Formula, Space group, System, Theory, Remark, Volume [Å³/atom], expt.
monoclinic Cd2K2OSe2, C2/m, +3% biaxial strain in the (010) plane, DFT (LDA), -, 24.7, -
tetragonal InPt2MgBa, I-4m2, -, DFT-HSE06, -, 23.5, -
Zr3Ti6CN2, C2/m, +2.4% biaxial strain in the (001) plane, AM05, -, 15.5, -
rhombohedral Sn4CuPd2, R-3m, at 2 GPa, DFT-PBEsol, -, 20.0, -
rhombohedral Sn2Zn3S3Se2, R3m, at 2 GPa, optB88-vdW, doubtful: it relaxed to a cell whose proportions differ from the given one's by over 8%, 22.8, -
Ti5NbC3, P31m, -, PET-OMAD-S (machine-learned potential), -, 13.1, -
cubic SrBaSi, F-43m, -, DFT-HSE06, -, 40.1, -
cubic Si4GeC3, P-43m, -, HSE03, -, 12.6, -
orthorhombic Al4PAs3, Pmm2, -, PET-MAD-S 1.6 (machine-learned potential), -, 22.3, -
PtNi3, R-3m, -, PET-OMat-S (machine-learned potential), -, 12.1, -
monoclinic In2TlCsCl4, P2/m, -, PET-OMat-S (machine-learned potential), -, 36.6, -
orthorhombic Al3NPAs, Imm2, at 10 GPa, DFT-PBEsol, -, 15.6, -
Ti3S2Se4, P3m1, -, r2SCAN+rVV10, -, 21.1, -
monoclinic Si2SO3, C2, -, DFT-PBEsol, -, 16.7, -
Mg2Ge2PAs3, C2, -, MACE-MPA-0+D3(BJ) (machine-learned potential), -, 23.8, -
RhSn2, I4/mcm, -, HSE12s, -, 19.3, volume = 19.37 Å³/atom (diffraction)
rhombohedral BiTaNa2O6, R3, -1.6% biaxial strain in the (10-10) plane, DFT-r2SCAN, -, 12.1, -
RbBaSb, P63/mmc, -, AM05, -, 40.8, -
rhombohedral Ga5InSb6, R3, -, DFT-HSE06, -, 29.8, -
tetragonal In2Ir, I4/mcm, -, DFT-r2SCAN, -, 20.1, -
IBr, P21/c, -, DFT (LDA), -, 32.1, -
tetragonal HgMgTe2, P-4m2, -, DFT-r2SCAN, -, 34.6, -
trigonal Na6OS2, P-3m1, -, DFT-r2SCAN, -, 18.3, -
trigonal ZnNbHfC, P-3m1, -, HISS, -, 15.5, -